DFT-HSE06 predicts that Pt2Cu5Ag (space group I4/mmm) has a computed band gap of 0.0 eV.
DFT-PBEsol gives Ir2Ru (space group Immm) (remark: without LO-TO splitting) a highest zone-center phonon of 173 cm⁻¹.
rev-vdW-DF2 gives ZrPt8 (space group I4/mmm) (remark: doubtful: it includes the strain energy of another functional's geometry) a formation energy of -0.5 eV per atom.
B3LYP gives Ca3SeC3 (space group P-6m2) (uniaxial ε_[0001] = -2.25%, ε⊥ = 0) (remark: without LO-TO splitting) a highest zone-center phonon of 1752 cm⁻¹.
GFN1-xTB (tight binding) gives In5P3AsSb (space group Cm) (remark: without LO-TO splitting) a highest zone-center phonon of 340 cm⁻¹.
DFT-HSE06 predicts that Lu2InSn3O6 (space group C2/m) has a volume of 16 Å³ per atom.
DFT-PBEsol gives MoWGe4 (space group Cmmm) (P = 9 GPa) a density of states within about 0.2 eV of the Fermi level of 0.231 states/eV per atom.
DFT-HSE06 gives GaIn3As4 (space group P2/m) a formation energy of 0.0 eV per atom.
DD-PBE0 predicts that Mg3N2 (space group R-3c) has a computed band gap of 2.4 eV. When Mg3N2 (anti-bixbyite, Ia-3) is measured, the band gap is 2.8 eV.
MACE-MPA-0+D3(BJ) (machine-learned potential) predicts that CsLiCu2Br4 (space group I222) (-0.5% [100] uniaxial strain) has an energy relative to the unstrained cell of 0.039 meV/atom and a uniaxial stress, positive in tension of -0.082 GPa.
SevenNet-l3i5 (machine-learned potential) predicts that Zr3Ir2In3 (space group P-62m) has an elastic constant C44 of 25.48 GPa, a Poisson's ratio (Hill average) of 0.395, a longitudinal speed of sound in a polycrystal of 4.035 km/s, a transverse speed of sound in a polycrystal of 1.684 km/s and an elastic Debye temperature of 206.7 K.
SCAN gives ZrAuGa2 (space group P4/mmm) a volume of 17 Å³ per atom.
OFR2 gives MgHgTe2 (space group Pmn21) (P = 1 GPa) a volume of 33 Å³ per atom.
DFT-r2SCAN gives RbAgPtF6 (space group P312) a formation energy of -1.9 eV per atom.
PBEsol+SOC gives CdPd5As (space group P4/mmm) a density of states within about 0.2 eV of the Fermi level of 0.381 states/eV per atom.
PET-OMAD-S (machine-learned potential) gives MgYPdCu (space group F-43m) a formation energy of -0.5 eV per atom.
DFT-PBEsol predicts that K2BiIO6 (space group Fm-3m) (remark: without LO-TO splitting) has a highest zone-center phonon of 681 cm⁻¹.
r2SCAN+rVV10 predicts that Cs2SrCaBr6 (space group Fm-3m) has a formation energy of -2.4 eV per atom.
PET-MAD-S 1.6+D3(BJ) (machine-learned potential) predicts that Cs2MgH4 (space group I4/mmm) has a formation energy of -0.3 eV per atom.
DFT-r2SCAN gives ZnSnF6 (space group R-3) (remark: doubtful: two programs disagree under PBEsol) a lattice constant a of 5.139 Å. As measured, ZnSnF6 (R-3) has a = 5.216, c = 13.801 Å (powder).
PET-OMat-S (machine-learned potential) predicts that AlPO4 (space group P21) (-1.2% biaxial strain parallel to (001)) has an energy relative to the unstrained cell of 0.498 meV/atom and a mean in-plane stress, positive in tension of -0.409 GPa.
DFT-r2SCAN predicts that Ru2CoAl4 (space group R-3m) has a lowest optical phonon at the zone centre (negative if imaginary) of 109.6 cm⁻¹.
DFT-PBEsol predicts that RbClF2 (space group R-3m) (remark: without LO-TO splitting) has a highest zone-center phonon of 459 cm⁻¹.
DFT-r2SCAN gives Lu2O2Se (space group P-3m1) a volume of 16 Å³ per atom.
PET-MAD-S 1.6 (machine-learned potential) gives α-Hf (-0.5% biaxial strain parallel to (10-10)) (remark: without LO-TO splitting) a highest zone-center phonon of 115 cm⁻¹.
WC gives ScMoV4 (space group F-43m) a volume of 15 Å³ per atom.
PET-MAD-S 1.6 (machine-learned potential) gives Hf2NbTiN2 (space group Amm2) a formation energy of -1.3 eV per atom.
DFT-HSE06 gives HfZrS2Te2 (space group P-3m1) (+1.5% biaxial strain parallel to (0001)) a computed band gap of 0.0 eV.
DFT (LDA) gives BaCd2O3 (space group P-3m1) (remark: doubtful) a hole mass (harmonic mean over directions) of 0.994 m_e.
r2SCAN+rVV10 gives ZrNi4Au (space group F-43m) a formation energy of -0.4 eV per atom.
PET-OMAD-S (machine-learned potential) predicts that SrHg2Si2 (space group I4/mmm) has a volume of 23 Å³ per atom.
PET-OMat-S (machine-learned potential) predicts that MgNi2P2 (space group I4/mmm) has a shear modulus (Hill average) of 40.86 GPa, a Young's modulus (Hill average) of 111.3 GPa, an elastic constant C11 of 206.2 GPa, an elastic constant C12 of 73.34 GPa, an elastic constant C13 of 105.8 GPa and an elastic constant C33 of 243.5 GPa.